At the DFT (PBE) level, MnMgSe2 (P-4m2, #115) (pressure: 1.5 GPa) shows a lattice constant a of 4.134 Å, a lattice constant c of 5.852 Å, a density of 3.939 g/cm³, a mean distance to the nearest neighbour of 2.517 Å, a shortest distance from Se to its first shell of neighbours of 2.501 Å and a longest distance from Se to its first shell of neighbours of 2.564 Å.
At the PBE+U level, CoMnNa14O9 (P3, #143) shows a net moment of 0.32 μB/atom.
At the MACE-MPA-0 (machine-learned potential) level, ZnMg6S7 (R-3m, #166) shows a volume of 17.6 Å³/atom.
According to GW (G0W0@PBE), ordered In0.5Al0.5N (P3m1, #156) (+2.25% uniaxial deformation along [1-100]) has a computed smallest direct gap of 1.749 eV. Measurements on In0.5Al0.5N (alloy, wurtzite, P63mc) find an optical gap of 2.56 eV (film, sputtered on sapphire, degenerate n-type 10^20-10^21 cm-3, Burstein-Moss shifted).
At the DFT (PBEsol) level, MoW2Ge3Si3 (Cm, #8) (+0.75% uniaxial deformation along [001]) shows a volume of 14.2 Å³/atom.
According to hybrid DFT (HSE06), Ag3I2Br (P-6m2, #187) has a computed band gap of 1.38 eV.
At the DFT (PBE) level, Ag6STeBr2 (C2, #5) shows a computed smallest direct gap of 0.426 eV.
At the DFT (PBE) level, TaHfCaSrO6 (I-4, #82) shows a computed band gap of 0.00 eV.
According to DFT (PBEsol), AlY3N4 (Pm-3m, #221) has a density of 5.481 g/cm³, a mean distance to the nearest neighbour of 2.366 Å, a lattice constant a of 4.732 Å and a mean distance from the Y site to its 6 nearest neighbours of 2.366 Å.
According to PET-MAD-S 1.6 (machine-learned potential), KYZn2Sb2 (Pmm2) (at 3 GPa) has a volume of 24.2 Å³/atom.
According to DFT (PBE), InAg3 (Cmmm, #65) (remark: doubtful) has a density of states within about 0.2 eV of the Fermi level of 0.317 states/eV per atom, a mean Fermi velocity of 10.36 10⁵ m/s and an energy relative to the P-6m2 structure of 38.23 meV/atom.
At the DFT (r2SCAN) level, perovskite BaZrS3 (Pnma) (+3% biaxial strain in the (100) plane, other dimensions held) (remark: doubtful) shows a static permittivity of 47.4. In the lab, unstrained BaZrS3 (distorted perovskite (GdFeO3 type), Pnma) shows a static permittivity of 80 (single crystal, impedance spectroscopy).
According to DFT (r2SCAN), ordered Sn0.5Si0.5O2 (P21, #4) (+2.4% uniaxial deformation along [100]) has a computed band gap of 3.08 eV.
According to rev-vdW-DF2, a sheet of Mo2W2STe7 has a lattice constant a of 3.423 Å, a lattice constant b of 6.295 Å, a mean distance to the nearest neighbour of 2.672 Å and a height between the outermost atoms of 11.00 Å.
At the DFT (LDA) level, VTa2Si6 (C222, #21) shows a density of states within about 0.2 eV of the Fermi level of 0.403 states/eV per atom.
According to DFT (PBEsol), ordered Sn0.25Si0.75O2 (Fmm2, #42) has a lowest optical phonon at the zone centre (negative if imaginary) of -127.3 cm⁻¹.
According to DFT (PBE), WO3 (P4/nmm, #129) (-3% equibiaxial strain in (110), other strain components zero) has a mean distance to the nearest neighbour of 1.816 Å and a longest distance from W to its first shell of neighbours of 1.908 Å.
At the PET-OMat-S (machine-learned potential) level, AlCo6Ir2Ta3 (Cm, #8) shows an energy of formation of -0.25 eV/atom.
According to rev-vdW-DF2, Pb3ZnO4 (Cm) has a mean electron mass of 0.59 m_e.
According to GFN1-xTB (tight binding), a sheet of TiSe2 (+0.5% biaxial strain in its plane) has an energy relative to the unstrained cell of 0.166 meV/atom and a mean in-plane stress, positive in tension of 0.198 N/m.
At the SCAN level, K3Cl2Br (P-3m1) shows a hole mass (harmonic mean over directions) of 1.436 m_e.
At the DFT (PBE) level, In2PAs (P-4m2) (+2% biaxial strain in the (110) plane, other dimensions held) shows an energy relative to the unstrained cell of 7.766 meV/atom and a mean in-plane stress, positive in tension of 2.148 GPa.
At the DFT (PBE) level, TaWSi4 (Cmmm, #65) shows a volume of 14.2 Å³/atom.
According to DFT (PBE), Fe4RuB2Si (I4/mcm, #140) has a lattice constant a of 5.633 Å and a lattice constant c of 10.30 Å.
At the DFT (PBE) level, Zr2HfN3 (P2/m, #10) shows a bulk modulus of 253 GPa.
At the GW (G0W0@PBE) level, KCsSe (F-43m, #216) shows a computed band gap of 3.32 eV.
According to rev-vdW-DF2, WTaSe4 (P-6m2, #187) has a volume of 21.3 Å³/atom.
According to DFT (PBEsol), a sheet of CrOBr (in-plane ε_xx = ε_yy = +1.5%) has a mean distance to the nearest neighbour of 2.147 Å, a height between the outermost atoms of 5.258 Å, a shortest distance from Br to its first shell of neighbours of 2.458 Å and a longest distance from Br to its first shell of neighbours of 2.458 Å.
At the DFT (PBEsol) level, ordered HgSe0.2Te0.8 (Cm, #8) (+1% equibiaxial strain in (001), other strain components zero) shows an energy relative to the unstrained cell of 1.928 meV/atom and a mean in-plane stress, positive in tension of 0.919 GPa.
According to LAK, TiHfSn2O6 (Amm2, #38) has an energy of formation of -2.67 eV/atom.
According to DFT (PBEsol), C40 CrSi2 (P6222, #180) has an energy of formation of -0.47 eV/atom. As measured, CrSi2 (P6222) has a formation enthalpy of -77.3 kJ/mol (298 K).
According to DFT (PBE), NbTa2HfC4 (Cmmm, #65) (+3% [100] uniaxial strain, lateral dimensions fixed) has a density of states within about 0.2 eV of the Fermi level of 0.311 states/eV per atom, an energy relative to the unstrained cell of 16.59 meV/atom and a uniaxial stress, positive in tension of 15.01 GPa.